Calculated properties

## ordered Ga0.25Al0.75As in Cm, (010) surface plane, 8.0-Å-thick slab
HSE06@PBE results
theoretical lowest direct band-gap energy E_dir: 2.359 eV
experiment: bulk Ga0.25Al0.75As (alloy, F-43m): smallest direct gap = 2.42 eV (300 K, Schottky barrier photoresponse)

## MoTiSe2Te2 in P3m1, bismuth-on-selenium substitution (next to 3 Ti), on 1 of 8 sublattice sites
rev-vdW-DF2 results
near-Fermi-level density of states (DOS, window half-width ≈ 0.4 eV): 0.501 states/eV per atom

## MgPbO2 in P4mm, neutral Pb vacancy, 32-atom cell, from the pure elements
SevenNet-0+D3(BJ) (machine-learned potential) results
energy of formation: 2.98 eV

## Ru2ZnGe in P4/mmm, neutral Zn vacancy, 32-atom cell
DFT (PBEsol) results
near-Fermi-level density of states (DOS, window half-width ≈ 0.4 eV): 0.972 states/eV per atom

## ordered GaTe0.5Se0.5 in R3m, two-dimensional (2D) nanosheet, layer count 1
PBE0@PBE results
remark: doubtful
VBM depth below vacuum: 5.82 eV

## Sb2Te3 in R-3m, sheet, 2 layers
PBEsol+D3(BJ) results
theoretical Eg: 0.41 eV
experiment: bulk Sb2Te3 (R-3m): band gap = 0.28 eV

## SnPtSe4 in C2/m, two-dimensional (2D) nanosheet, 2 ML
DFT (LDA) results
VBM depth below vacuum: 5.55 eV

## CdSnMoO6 in P312, (11-20) surface, 5.3 Å film
HSE06@PBE results
theoretical Eg: 4.14 eV

## Mg2PCl in P-6m2, (11-20) surface, 11.2 Å film
DFT (LDA) results
electron affinity χ: 4.06 eV

## Ba2PCl in R-3m, (11-20) surface plane, 9.1-Å-thick slab
DFT (LDA) results
electron affinity χ: 2.19 eV

## ilmenite CdSnO3 in R-3
DFT (PBE) results
electron band mass: 0.17 m_e

## willemite-II Si3N4 in I-43d, neutral silicon vacancy, 28-atom supercell
DFT (PBEsol) results
net μ_spin per cell: 4 Bohr magnetons
highest spin magnetic moment among all atomic sites: 0.412 Bohr magnetons

## PbIBr, two-dimensional (2D) nanosheet
DFT (LDA) results
maximum zone-centre phonon frequency ω_max of the modelled cell: 139.3 cm^-1

## layered LiTiO2 in R-3m, neutral Li vacancy, 28-atom cell
WC results
near-Fermi-level density of states (DOS, window half-width ≈ 0.4 eV): 0.410 states/eV per atom

## zincblende Si0.5Ge0.5 in F-43m
DFT (PBE) results
polycrystalline shear modulus in the Voigt-Reuss-Hill approximation: 56.01 GPa
Hill-averaged Young's modulus: 134.1 GPa
elastic stiffness constant C11: 130.3 GPa
elastic stiffness constant C12: 45.67 GPa
elastic stiffness constant C44: 67.55 GPa

## NbSeSBr2 in P-1
HSE06@PBE results
theoretical Eg: 1.90 eV

## Sr4In2PN in Amm2, (010) surface plane, 7.9-Å-thick slab
DFT (PBE) results
theoretical Eg: 0.00 eV

## SiO2 in R32, antimony-on-silicon substitution, on 1 of 9 sublattice sites
DFT (PBE) results
remark: doubtful
substitution energy: 5.91 eV

## Ti3CN2 in P-1
DFT (LDA) results
near-Fermi-level density of states (DOS, window half-width ≈ 0.4 eV): 0.350 states/eV per atom

## CsCl-type CoSi in Pm-3m
DFT (PBE) results
near-Fermi-level density of states (DOS, window half-width ≈ 0.4 eV): 0.653 states/eV per atom
degree of spin polarisation around EF: -37.10 %
highest spin magnetic moment among all atomic sites: 0.551 Bohr magnetons

## SnGe5 in P3m1, (11-20) surface plane, 6.3 Å layer with hydrogen surface passivation
DFT (PBE) results
electron affinity χ: 3.71 eV

## ordered Sn0.5Si0.5C in P3m1
DFT (r2SCAN) results
theoretical maximum gap around the Fermi energy: 1.067 eV
theoretical energy of the lowest unoccupied state relative to the highest occupied state: 1.067 eV

## Ge4S2SeTe in Pm, two-dimensional (2D) nanosheet, layer count 1
HSE06@PBE results
electron affinity χ: 3.06 eV

## TiMoP in Pmn21
AM05 results
near-Fermi-level density of states (DOS, window half-width ≈ 0.4 eV): 0.569 states/eV per atom

## MnTaSe2Te2 in P-6m2, magnesium-on-manganese substitution, on 1 of 4 sublattice sites
rVV10 results
remark: not the ground state
substitution energy: -0.03 eV

## Ta2O5 in Cmmm, (010) surface plane, 6.5-Å-thick slab
DFT (PBE) results
remark: doubtful: it includes the strain energy of another functional's geometry
surface energy per unit area: 0.64 J/m2

## TaNbCN in P3m1, (11-20) surface plane, 4.5-Å-thick slab
DFT (LDA) results
remark: doubtful: it includes the strain energy of another functional's geometry
surface energy per unit area: 3.52 J/m2

## C14 ZrMn2
DFT (PBEsol) results
V/N: 13.8 Å3/atom

## ordered Zr0.5Ti0.5Si in Pmn21, (010) surface plane, 20.3-Å-thick slab
DFT (r2SCAN) results
work function: 2.52 eV

## MnRh in Pm-3m, (110) surface plane, 8.5-Å-thick slab
PW91 results
near-Fermi-level density of states (DOS, window half-width ≈ 0.2 eV): 1.035 states/eV per atom
degree of spin polarisation around EF: 43.63 %
highest spin magnetic moment among all atomic sites: 3.922 Bohr magnetons

## rhombohedral MoS2, two-dimensional (2D) nanosheet, layer count 1
hybrid DFT (HSE06) results
electron affinity χ: 4.02 eV
experiment: MoS2 (P63/mmc): electron affinity = 4 eV

## hexagonal NiSe, (10-10) surface plane, 12.6-Å-thick slab
DFT (PBEsol) results
work function: 5.08 eV